Calculated properties

- stannic oxide (SnO₂) (Pbca), neutral O vacancy (V_O) (site 2 of 2), cell size N_atoms = 48: PBEsol average displacement of first-nearest-neighbor atoms away from the defect site -0.027 Å, maximum displacement of a host atom from its unrelaxed position 0.174 Å
- GaAl₂PAs₂ (010) surface (Imm2), 12.0 Å thin film: HSE06@PBE CBM depth below vacuum 3.9 eV
- WMoCo6 (P-6m2), Ni substituting for Co (site 1 of 2), 8.33% Ni: PBE average DOS within approximately ±0.4 eV of the Fermi level 0.919 states/eV per atom, electron spin polarization in an energy window around EF -5.89 %, total spin magnetic moment of the cell 2.781 Bohr magnetons, largest local magnetic moment (spin contribution) 0.371 Bohr magnetons
- HfPt₂Se₆ (P-3m1), neutral O interstitial defect (Oᵢ), 36-atom cell, chemical potentials of the pure elements: r²SCAN+rVV10 (remark: doubtful: it includes the strain energy of another functional's geometry) energy of formation -1.0 eV
- YNbV₅Sn₆ (Cmm2): PBE enthalpy of formation -0.2 eV/atom
- Ge2SSe (Pmc21), sheet, 4 layers: LDA theoretical minimum direct band gap 0.563 eV; vs observed: bulk Ge2SSe (alloy, Pnma): smallest direct gap = 1.38 eV (polarised absorption and photoreflectance)
- ordered Mg₀.₂₅Zn₀.₇₅O (Amm2): GLLB-SC theoretical E_gap 3.2 eV; vs observed: Mg0.25Zn0.75O (alloy, wurtzite, P63mc): band gap = 3.8 eV (film, 300 K, optical absorption)
- In₄PAs₂Sb (Cmmm): PBEsol lattice constant a 8.189 Å, unit cell dimension b 11.42 Å, cell parameter along the c axis 3.969 Å
- Ru₃Co₄ (100) surface (C2/m), 12.4 Å thin film: r2SCAN work function φ 4.8 eV
- ferroelectric sodium nitrite (010) surface, 8.1 Å thin film: PBEsol+D3(BJ) (remark: doubtful: it includes the strain energy of another functional's geometry) surface energy 0.5 J m⁻²
- VWSi2C4 (P3m1): PBE+rVV10L average DOS within approximately ±0.4 eV of the Fermi level 0.472 states/eV per atom
- platinum diarsenide (PtAs₂) (C2/m): PBEsol minimum atomic pair distance r_min 2.487 Å
- NaBiSSe (R3m): PBE V/N 26 Å3/atom
- Hf₃Si₂ (100) surface (P4/mbm), 3.5 Å thin film: PBEsol work function φ 3.9 eV
- YMoSe₃ (P3m1), nanosheet, N = 2 layers: PBE+D3(BJ) (remark: doubtful) work function φ 4.4 eV
- MnN₂O₆ (Pa-3), Ag atom occupying a Mn lattice site (Ag_Mn), substituted fraction x = 1/4: PBE+U total spin magnetic moment of the cell 14 Bohr magnetons, largest local magnetic moment (spin contribution) 4.451 Bohr magnetons